Simulation summary

Task: estimate the r2SCAN+rVV10 result for C18H14FN3O2S2 (space group P-1).
Answer: EFG V_zz (F) 27.2 ×10²¹ V/m² and electric field gradient asymmetry η at the fluorine nucleus 0.19

Task: estimate the r2SCAN+U result for FeSe3O9 (space group Cc, no. 9).
Answer: EFG V_zz (Fe) 17.2 ×10²¹ V/m² and electric field gradient asymmetry η at the iron nucleus 0.19

Task: estimate the r2SCAN result for La3Fe2Cu2Si4 (space group Immm, no. 71).
Answer: EFG V_zz (Fe) 0.90 ×10²¹ V/m², electric field gradient asymmetry η at the iron nucleus 0.28, EFG V_zz (Cu) 6.53 ×10²¹ V/m², electric field gradient asymmetry η at the copper nucleus 0.36, Cu quadrupolar coupling constant C_Q (absolute value) 34.8 MHz and highest pure quadrupole resonance frequency of copper 17.8 MHz

Task: estimate the r2SCAN result for Ir3Zn (space group Imm2, no. 44).
Answer: EFG V_zz (Zn) 4.73 ×10²¹ V/m², electric field gradient asymmetry η at the zinc nucleus 0.11, Zn quadrupolar coupling constant C_Q (absolute value) 14.0 MHz and highest pure quadrupole resonance frequency of zinc 4.18 MHz

Q: What does r2SCAN give for Ta3In (space group P4/mmm, no. 123)?
A: The EFG V_zz (In) is -3.83 ×10²¹ V/m², the electric field gradient asymmetry η at the indium nucleus is 0.00, the In quadrupolar coupling constant C_Q (absolute value) is 71.6 MHz and the highest pure quadrupole resonance frequency of indium is 11.9 MHz.

In experiments on Bi2Al4O9 (Pbam), the field gradient asymmetry is 0.186 (for Bi, at 77 K, by ²⁰⁹Bi nuclear quadrupole resonance, on small single crystals) and the quadrupole coupling is 626.4 MHz (for Bi, for ²⁰⁹Bi, at 77 K, by nuclear quadrupole resonance, on small single crystals).
Q: What does r2SCAN give for Bi2Al4O9 (space group Pbam)?
A: The EFG V_zz (Bi) is -55.0 ×10²¹ V/m², the electric field gradient asymmetry η at the bismuth nucleus is 0.23, the Bi quadrupolar coupling constant C_Q (absolute value) is 561 MHz and the highest pure quadrupole resonance frequency of bismuth is 93.1 MHz.

Task: estimate the r2SCAN result for NiSn2 (space group P-1).
Answer: EFG V_zz (Ni) -2.40 ×10²¹ V/m², electric field gradient asymmetry η at the nickel nucleus 0.13, Ni quadrupolar coupling constant C_Q (absolute value) 9.40 MHz and highest pure quadrupole resonance frequency of nickel 4.72 MHz

Task: estimate the r2SCAN+U result for Sr4MnFe3O12 (space group Im-3m, no. 229).
Answer: EFG V_zz (Sr) -0.35 ×10²¹ V/m², electric field gradient asymmetry η at the strontium nucleus 0.00, Sr quadrupolar coupling constant C_Q (absolute value) 2.59 MHz, highest pure quadrupole resonance frequency of strontium 0.432 MHz, EFG V_zz (Mn) 0.00 ×10²¹ V/m² and EFG V_zz (Fe) -0.80 ×10²¹ V/m²

Task: estimate the r2SCAN+rVV10 result for CaLaY2Se4 (space group P2/m, no. 10).
Answer: EFG V_zz (Ca) -0.16 ×10²¹ V/m², electric field gradient asymmetry η at the calcium nucleus 0.43, Ca quadrupolar coupling constant C_Q (absolute value) 0.159 MHz, highest pure quadrupole resonance frequency of calcium 0.033 MHz, EFG V_zz (La) -0.86 ×10²¹ V/m² and electric field gradient asymmetry η at the lanthanum nucleus 0.30

Q: What does r2SCAN give for FeCo4Ni4 (space group I4/mmm, no. 139)?
A: The EFG V_zz (Fe) is -1.24 ×10²¹ V/m², the electric field gradient asymmetry η at the iron nucleus is 0.00, the EFG V_zz (Co) is -1.36 ×10²¹ V/m², the electric field gradient asymmetry η at the cobalt nucleus is 0.62, the Co quadrupolar coupling constant C_Q (absolute value) is 13.8 MHz and the highest pure quadrupole resonance frequency of cobalt is 2.84 MHz.

Q: What does r2SCAN give for Ba8PdPt2Au (space group P2/m)?
A: The EFG V_zz (Pd) is 1.58 ×10²¹ V/m², the electric field gradient asymmetry η at the palladium nucleus is 0.71, the Pd quadrupolar coupling constant C_Q (absolute value) is 25.1 MHz and the highest pure quadrupole resonance frequency of palladium is 6.98 MHz.

Task: estimate the r2SCAN result for Ni3Zn (space group Cmmm, no. 65).
Answer: EFG V_zz (Zn) 2.27 ×10²¹ V/m², electric field gradient asymmetry η at the zinc nucleus 0.37, Zn quadrupolar coupling constant C_Q (absolute value) 6.68 MHz and highest pure quadrupole resonance frequency of zinc 1.96 MHz

Task: estimate the r2SCAN result for InTi4S8 (space group F-43m, no. 216).
Answer: EFG V_zz (In) -0.02 ×10²¹ V/m², EFG V_zz (Ti) 1.27 ×10²¹ V/m², electric field gradient asymmetry η at the titanium nucleus 0.05, Ti quadrupolar coupling constant C_Q (absolute value) 7.56 MHz and highest pure quadrupole resonance frequency of titanium 1.62 MHz

Task: estimate the r2SCAN result for V2RhAl2 (space group I4/mmm, no. 139).
Answer: EFG V_zz (Al) -1.41 ×10²¹ V/m², electric field gradient asymmetry η at the aluminum nucleus 0.00, Al quadrupolar coupling constant C_Q (absolute value) 5.01 MHz and highest pure quadrupole resonance frequency of aluminum 1.50 MHz

Task: estimate the r2SCAN result for TlLa2ScO6 (space group P21/c, no. 14).
Answer: EFG V_zz (Sc) 0.95 ×10²¹ V/m², electric field gradient asymmetry η at the scandium nucleus 0.98, Sc quadrupolar coupling constant C_Q (absolute value) 5.07 MHz and highest pure quadrupole resonance frequency of scandium 0.974 MHz

Q: What does r2SCAN+U give for CrMoO4 (space group I41md)?
A: The EFG V_zz (Cr) is 1.45 ×10²¹ V/m², the electric field gradient asymmetry η at the chromium nucleus is 0.27, the Cr quadrupolar coupling constant C_Q (absolute value) is 5.26 MHz, the highest pure quadrupole resonance frequency of chromium is 2.66 MHz, the EFG V_zz (Mo) is 5.22 ×10²¹ V/m² and the electric field gradient asymmetry η at the molybdenum nucleus is 0.33.

Task: estimate the r2SCAN+rVV10 result for CsK2HgCl5 (space group Immm, no. 71).
Answer: EFG V_zz (Cs) 4.33 ×10²¹ V/m², electric field gradient asymmetry η at the cesium nucleus 0.52, Cs quadrupolar coupling constant C_Q (absolute value) 0.359 MHz, highest pure quadrupole resonance frequency of cesium 0.075 MHz, EFG V_zz (K) -1.20 ×10²¹ V/m² and electric field gradient asymmetry η at the potassium nucleus 0.23

Task: estimate the r2SCAN+rVV10 result for KNa2SbI6 (space group R3, no. 146).
Answer: EFG V_zz (K) 0.28 ×10²¹ V/m², electric field gradient asymmetry η at the potassium nucleus 0.00, K quadrupolar coupling constant C_Q (absolute value) 0.401 MHz, highest pure quadrupole resonance frequency of potassium 0.201 MHz, EFG V_zz (Sb) -0.40 ×10²¹ V/m² and electric field gradient asymmetry η at the antimony nucleus 0.00

Task: estimate the r2SCAN result for SrCaLa14 (space group P4/mmm, no. 123).
Answer: EFG V_zz (Sr) -0.34 ×10²¹ V/m², electric field gradient asymmetry η at the strontium nucleus 0.00, Sr quadrupolar coupling constant C_Q (absolute value) 2.49 MHz, highest pure quadrupole resonance frequency of strontium 0.414 MHz and EFG V_zz (Ca) -0.02 ×10²¹ V/m²

Task: estimate the r2SCAN+rVV10 result for C7H5N (benzonitrile) (space group Pc, no. 7).
Answer: EFG V_zz (N) -9.59 ×10²¹ V/m², electric field gradient asymmetry η at the nitrogen nucleus 0.33, N quadrupolar coupling constant C_Q (absolute value) 4.74 MHz and highest pure quadrupole resonance frequency of nitrogen 3.94 MHz

Task: estimate the r2SCAN+rVV10 result for W3Te4 (space group R-3).
Answer: EFG V_zz (W) 9.57 ×10²¹ V/m² and electric field gradient asymmetry η at the tungsten nucleus 0.40

Q: What does r2SCAN give for BaUO4 (space group Pbcm)?
A: The EFG V_zz (Ba) is 4.51 ×10²¹ V/m², the electric field gradient asymmetry η at the barium nucleus is 0.64, the Ba quadrupolar coupling constant C_Q (absolute value) is 25.8 MHz, the highest pure quadrupole resonance frequency of barium is 13.7 MHz, the EFG V_zz (U) is 48.2 ×10²¹ V/m² and the electric field gradient asymmetry η at the uranium nucleus is 0.41.

Task: estimate the r2SCAN result for Pt2AuIn (space group Pmmm).
Answer: EFG V_zz (In) -5.46 ×10²¹ V/m², electric field gradient asymmetry η at the indium nucleus 0.42, In quadrupolar coupling constant C_Q (absolute value) 102 MHz and highest pure quadrupole resonance frequency of indium 16.7 MHz

Q: What does r2SCAN give for YB12H12 (space group C2/c, no. 15)?
A: The EFG V_zz (Y) is -5.69 ×10²¹ V/m² and the electric field gradient asymmetry η at the yttrium nucleus is 0.85.